| Crystal | Space group | Functional | Elastic constant C33 [GPa] | Elastic constant C44 [GPa] | Elastic constant C66 [GPa] | lab value |
|---|---|---|---|---|---|---|
| wurtzite InN | P63mc | revPBE | 198 | 46.9 | 53.3 | InN (P63mc): C33 = 265 GPa (film, grazing-incidence inelastic x-ray scattering), C44 = 55 GPa (film, grazing-incidence inelastic x-ray scattering), C66 = 58 GPa (film, grazing-incidence inelastic x-ray scattering) |
| YNi2B2C | I4/mmm | revTPSS | 286 | 66.3 | 144 | C33 = 261 GPa (single crystal, 300 K, resonant ultrasound spectroscopy), C44 = 67 GPa (300 K, time of flight), C66 = 143 GPa (300 K, time of flight) |
| B2 ruthenium aluminide | - | HSE06 | 359 | 128 | 128 | - |
| cesium silver bismuth bromide double perovskite | - | r2SCANh | 41.6 | 8.0 | 8.0 | C44 = 10.1 GPa (single crystal, 293 K, Brillouin light scattering) |
| Eu3Fe5O12 garnet | - | revPBE | 194 | 55.0 | 55.0 | C44 = 76.2 GPa (garnet, single crystal, 300 K) |
| chalcopyrite silver gallium selenide | - | PBEsol | 70.8 | 23.1 | 29.0 | C33 = 70.7 GPa (inelastic neutron scattering), C44 = 21.2 GPa (inelastic neutron scattering), C66 = 24.7 GPa (inelastic neutron scattering) |
| zinc-blende InSb | F-43m | SCAN | 62.7 | 29.6 | 29.6 | C44 = 30.2 GPa (cubic, single crystal, 298 K) |
| zinc-blende mercury selenide | - | r2SCAN+rVV10 | 61.8 | 19.9 | 19.9 | C44 = 22 GPa (single crystal, 298 K) |